1T-TiTe2 [P-3m1], sheet, 5 layers by LDA => work function 5.11 eV [measured: TiTe2 (1T-CdI2 type, P-3m1): work function 5.5 eV ((001) face, very-low-energy electron diffraction)]
ZrTi2N3 [P-3m1], (10-10) surface, 10.7 Å film by PBEsol => work function 4.03 eV
TiSi, (010) film, about 12 Å thick, with Ta for the outermost Ti by SCAN => work function 3.88 eV
IrTe2 [C2/m], (100) surface, 10.0 Å film by PBEsol => work function 4.76 eV [measured: IrTe2 (P-3m1): work function 5.3 eV (single crystal, (001) face, 298 K, photoemission secondary-electron edge)]
β-Sn3N4 [P63/m], (0001) surface, 8.7 Å film by PBE => work function 5.72 eV
L11 NiCu(10-10) slab [R-3m], 3.5 Å slab by PBEsol => work function 4.90 eV
intermetallic AgAl(11-20) slab [R-3m], 10.4 Å slab by PBE => work function 4.23 eV
intermetallic ZnSnBi2(11-20) slab [R3m], 9.2 Å slab by PBE+D3(BJ) => work function 4.00 eV
fluorite-type NiSi2(111) slab, 12.4 Å slab by PBEsol => work function 4.56 eV [measured: NiSi2 (Fm-3m): work function 5.03 eV]
TiSnS4 [Cm], sheet, 3 layers by LDA => work function 6.49 eV
titanium mercury lead carbide (Ti4HgPbC2) [P-6m2], (11-20) surface plane, 4.7 Å slab by PBEsol => work function 3.63 eV
hafnium cobalt nickel silicide (HfCoNiSi2) [I-4m2], (100) surface plane, 7.4 Å slab by PBEsol (remark: doubtful: the cells may differ in a second way, such as a distortion that only some of them made, so their differences needn't come from the stated change) => work function 4.50 eV
Nb2W3Mo2 [C2/m], (100) surface, 14.8 Å film by PBE => work function 3.36 eV
intermetallic Be3Ni(100) slab [I4/mmm], 9.4 Å slab by r2SCAN => work function 4.69 eV
hafnium nitride (HfN) [P63/mmc], (10-10) surface plane, 10.8 Å slab by PBE => work function 3.79 eV [measured: HfN (Fm-3m): work function 3.7 eV]
LiCrSSe(11-20) slab [R3m], 5.4 Å slab by PBE => work function 4.55 eV
Sb2SeTe2, Se-site P (P_Se) in a sheet, 14.3% P doping by PBE (remark: doubtful: the k-mesh, or the interpolation on it, may be too coarse) => work function 4.94 eV
orthorhombic MoGe2(001) slab, 12.8 Å slab by rev-vdW-DF2 => work function 4.15 eV
Co2Cu3 [Immm], (001) surface, 18.9 Å film by PBEsol => work function 4.46 eV
1T-VS2, 2D sheet, layer count 1 by r2SCAN+D3(BJ) => work function 5.57 eV
calcium germanide (CaGe), thin (001)-oriented layer, film thickness ~8 Å by PBEsol+U => work function 3.57 eV
platinum nickel silicide (Pt5NiSi3) [Amm2], (010) surface plane, 5.6 Å slab by PBEsol => work function 5.27 eV
intermetallic Ni3Al4(001) slab [C2/m], 4.6 Å slab by PBEsol => work function 4.44 eV
WMoTe4 [Pmn21], sheet, 2 layers by rev-vdW-DF2 => work function 4.63 eV
NiAs-type NiBi [P63/mmc], (10-10) surface, 3.6 Å film by LDA => work function 4.75 eV
iridium cobalt silicide (IrCoSi2) [P21], (100) surface plane, 9.2 Å slab by PBE => work function 4.79 eV
ordered Sb2S1.5Te1.5, neutral vacant Sb site (Va_Sb) (next to 1 S and 5 Te) in a sheet, 20-atom host supercell by RPBE (remark: doubtful) => work function 5.62 eV
NbW2Si6 [C2/m], (110) surface, 8.6 Å film by PBE => work function 4.72 eV
copper tin oxide (CuSnO2) [P4mm], 2D sheet, 3 monolayers by rev-vdW-DF2 (remark: doubtful) => work function 5.28 eV
RuAl2 [P-3m1], (10-10) surface, 4.9 Å film by PBE => work function 4.39 eV
indium telluride (InTe), In-site Hg (Hg_In) in a sheet, 1 of 18 replaced by PBEsol (remark: doubtful) => work function 5.13 eV
Ru2Ir [P-3m1], (0001) surface, 19.7 Å film by PBEsol => work function 5.31 eV